Pb2CdI6 in P3m1 was studied in SevenNet-l3i5+D3(BJ) (machine-learned potential) (remark: without LO-TO splitting), where its highest-frequency Γ mode without LO–TO splitting equals 129 cm^-1.

rock-salt TaC in Fm-3m (at 10 GPa) was studied in r²SCAN (remark: without LO-TO splitting), where its highest-frequency Γ mode without LO–TO splitting equals 555 cm^-1.

Within EAM (force field), WMo in Cmmm (+2% biaxial strain in the (100) plane) (remark: without LO-TO splitting) is found to have a highest-frequency Γ mode without LO–TO splitting of 250 cm^-1.

zinc-blende SiGe in F-43m was studied in Tersoff (force field) (remark: without LO-TO splitting), where its highest-frequency Γ mode without LO–TO splitting equals 447 cm^-1. Experiment gives Si0.5Ge0.5 (diamond-type random alloy, Fd-3m) a highest zone-centre phonon of 490 cm⁻¹ (film, 300 K, Raman scattering).

Within r²SCAN, mercury zinc telluride (HgZn₂Te₃) in P6₃mc (remark: without LO-TO splitting) is found to have a highest-frequency Γ mode without LO–TO splitting of 195 cm^-1.

Within PBEsol, ruthenium disulphide in Pa-3 (in the RuSe₂ lattice) (remark: without LO-TO splitting) is found to have a highest-frequency Γ mode without LO–TO splitting of 333 cm^-1.

H₂TaNbO₆ in R-3 was studied in PBEsol (remark: without LO-TO splitting), where its highest-frequency Γ mode without LO–TO splitting equals 1247 cm^-1.

CaMg₂Bi₂ intermetallic in P-3m1 (ε_biax = +1% in the (0001) plane) was studied in r²SCAN (remark: without LO-TO splitting), where its highest-frequency Γ mode without LO–TO splitting equals 238 cm^-1.

Within SevenNet-l3i5 (machine-learned potential), hafnium tungsten nitride (HfWN₂) in P-6 (remark: without LO-TO splitting) is found to have a highest-frequency Γ mode without LO–TO splitting of 602 cm^-1.

tungsten molybdenum sulfide (WMoS₄) in P-6m2 (external pressure of 1 GPa) was studied in SevenNet-0+D3(BJ) (machine-learned potential) (remark: without LO-TO splitting), where its highest-frequency Γ mode without LO–TO splitting equals 429 cm^-1.

Within MACE-MPA-0 (machine-learned potential), barium zirconium ruthenium oxide (Ba₃ZrRu₂O₉) in P-3m1 (remark: without LO-TO splitting) is found to have a highest-frequency Γ mode without LO–TO splitting of 707 cm^-1.

Within bond-order (force field), cadmium zinc telluride (CdZnTe₂) in R3m (ε_biax = -2.25% in the (0001) plane) (remark: without LO-TO splitting) is found to have a highest-frequency Γ mode without LO–TO splitting of 234 cm^-1.

Within SevenNet-l3i5 (machine-learned potential), Co₃IrGeSi₃ in R3 (external pressure of 4.5 GPa) (remark: without LO-TO splitting) is found to have a highest-frequency Γ mode without LO–TO splitting of 407 cm^-1.

Within PET-OMat-S (machine-learned potential), Al₂AsSb in P-4m2 (in the Ga₂AsSb lattice) (remark: without LO-TO splitting) is found to have a highest-frequency Γ mode without LO–TO splitting of 347 cm^-1.

magnesium zinc selenide (MgZnSe₂) in P3m1 was studied in MACE-MPA-0 (machine-learned potential) (remark: without LO-TO splitting), where its highest-frequency Γ mode without LO–TO splitting equals 304 cm^-1.

zinc-blende cadmium(II) oxide (ε_biax = +1% in the (110) plane) was studied in PBEsol (remark: without LO-TO splitting), where its highest-frequency Γ mode without LO–TO splitting equals 336 cm^-1. As measured, unstrained CdO (rocksalt, Fm-3m) has a highest zone-centre phonon of 262 cm⁻¹ (infrared measurements).

Within r²SCAN, strontium zirconium titanium oxide (Sr₂ZrTiO₆) in I4/m (ε_[001] = -1%, uniaxial) (remark: without LO-TO splitting) is found to have a highest-frequency Γ mode without LO–TO splitting of 830 cm^-1.

Within r²SCAN, hcp copper (remark: without LO-TO splitting) is found to have a highest-frequency Γ mode without LO–TO splitting of 254 cm^-1.

chromium sesquisulfide in R-3 was studied in MACE-MPA-0 (machine-learned potential) (remark: without LO-TO splitting), where its highest-frequency Γ mode without LO–TO splitting equals 299 cm^-1. When it is measured, the highest zone-centre phonon is 363.5 cm⁻¹ (powder, Raman).

barium tin titanium oxide (Ba₂SnTiO₆) in P4/mmm (+4.5% (001) biaxial strain, out-of-plane dimension fixed) was studied in rigid-ion Morse (force field) (remark: without LO-TO splitting), where its highest-frequency Γ mode without LO–TO splitting equals 640 cm^-1.

Within PBEsol, indium gallium aluminum arsenide (In₂GaAlAs₄) in Cm (in the In₂GaAlP₄ lattice) (remark: without LO-TO splitting) is found to have a highest-frequency Γ mode without LO–TO splitting of 402 cm^-1.

Within PBEsol, aluminium tantalate in I-4m2 (remark: without LO-TO splitting) is found to have a highest-frequency Γ mode without LO–TO splitting of 732 cm^-1.

SnZrHfSiSe₈ in Pmmm was studied in MACE-MPA-0 (machine-learned potential) (remark: without LO-TO splitting), where its highest-frequency Γ mode without LO–TO splitting equals 270 cm^-1.

Within PET-OMat-S (machine-learned potential), GeSb₂Se₂Te₂ in Imm2 (remark: without LO-TO splitting) is found to have a highest-frequency Γ mode without LO–TO splitting of 196 cm^-1.

Within Tersoff (force field), GeSi3 in P3m1 (+2.4% biaxial strain in the (0001) plane, other dimensions held) (remark: without LO-TO splitting) is found to have a highest-frequency Γ mode without LO–TO splitting of 488 cm^-1. In the lab, Si0.75Ge0.25 (diamond-type random alloy, Fd-3m) shows a highest zone-centre phonon of 502 cm⁻¹ (film, 300 K, Raman scattering).

Te2PbO6 in P21/c was studied in MACE-MPA-0 (machine-learned potential) (remark: doubtful: it relaxed to a cell whose proportions differ from the given one's by over 8%; without LO-TO splitting), where its highest-frequency Γ mode without LO–TO splitting equals 670 cm^-1.

InIr in Pm-3m was studied in PBEsol (remark: without LO-TO splitting), where its highest-frequency Γ mode without LO–TO splitting equals 163 cm^-1.

hcp magnesium metal was studied in EAM (force field) (remark: without LO-TO splitting), where its highest-frequency Γ mode without LO–TO splitting equals 321 cm^-1. In the lab, it shows a highest zone-centre phonon of 7.23 THz, or 241 cm⁻¹ (hcp, 290 K, Γ3+ mode, from force-constant fit to measured phonon data).

Within PBEsol, Mg4CdHgAs4 in Pm (remark: without LO-TO splitting) is found to have a highest-frequency Γ mode without LO–TO splitting of 275 cm^-1.

Within PBEsol, rock-salt lanthanum arsenide in Fm-3m (+1.5% uniaxial deformation along [110], cell otherwise fixed) (remark: without LO-TO splitting) is found to have a highest-frequency Γ mode without LO–TO splitting of 133 cm^-1.

iridium cobalt nickel silicide (IrCoNiSi₆) in Imm2 was studied in MACE-MPA-0 (machine-learned potential) (remark: without LO-TO splitting), where its highest-frequency Γ mode without LO–TO splitting equals 382 cm^-1.

3C-silicon carbide (ε_biax = -3% in the (001) plane) was studied in MACE-MPA-0+D3(BJ) (machine-learned potential) (remark: without LO-TO splitting), where its highest-frequency Γ mode without LO–TO splitting equals 792 cm^-1. In experiments on unstrained SiC (3C (zinc blende), F-43m), the highest zone-centre phonon is 797.5 cm⁻¹ (292 K, FTIR reflectance).